Q: What does GFN1-xTB (tight binding) give for GaAl2P2As [Cm, no. 8] (biaxially strained by +2% in the (001) plane)?
A: The strain energy per atom is 7.871 meV atom⁻¹ and the average of the two in-plane principal stresses (tension taken as positive) is 2.728 GPa.

Task: estimate the PBEsol result for HfMoN2 [P-6m2, no. 187].
Answer: lowest zone-center optical phonon frequency (negative if imaginary) 156.3 cm^-1

Q: What does SCAN give for Pb8S6SeTe [R-3m] (-0.5% uniaxial strain along [0001])?
A: The cell volume per atom is 27.5 A^3/atom.

Q: What does LAK give for Ba2FeTaO6 [P4/mmm, no. 123] (+3% [001]/[110] shear strain)?
A: The theoretical band gap Eg is 0.00 eV.

Task: estimate the LDA result for NbO2 [I41/amd] (-0.5% biaxial strain in the (110) plane).
Answer: cell volume per atom 11.3 A^3/atom
In the lab, unstrained NbO2 (I41/a) shows a volume of 11.72 Å³/atom (diffraction).

Q: What does PBE give for orthorhombic tridymite (SiO2) [C2221, no. 20] (ε_[100] = +0.5%, uniaxial) (remark: doubtful)?
A: The hole effective mass (harmonic mean over directions) is 2.364 m0.

Q: What does r2SCAN give for MgCr4S8 [R3m, no. 160] (remark: doubtful: it includes the strain energy of another functional's geometry)?
A: The ΔEf is -0.97 eV/atom.

Task: estimate the EAM (force field) result for Ag [Fm-3m].
Answer: Voigt–Reuss–Hill shear modulus 36.64 GPa, modulus of elasticity (Hill average) 98.36 GPa, C11 129.1 GPa, C12 91.27 GPa, C44 56.89 GPa and polycrystalline Poisson's ratio ν (Hill average) 0.342
Measurements on it find a shear modulus of 29 GPa (polycrystal, cast block, average over directions, torsion), a Young's modulus of 75.8 GPa (fcc, average), a C11 of 124 GPa (single crystal, 300 K), a C12 of 89.7 GPa (fcc, single crystal, 298 K), a C44 of 46.1 GPa (fcc, 298 K) and a Poisson's ratio of 0.37 (fcc, annealed).

Q: What does PBE+D3(BJ) give for a freestanding sheet of Bi2OSe2?
A: The E_vac − E_CBM is 4.27 eV.

Task: estimate the r2SCAN result for NbSn2 [Fddd, no. 70].
Answer: near-Fermi-level density of states (DOS, window half-width ≈ 0.4 eV) 0.469 states/eV per atom

Task: estimate the PBE result for GaSb3STe2Se3 [Cm].
Answer: theoretical band gap Eg 0.19 eV

Q: What does PBEsol give for TiScO3 [R3c, no. 161]?
A: The theoretical band gap Eg is 0.00 eV.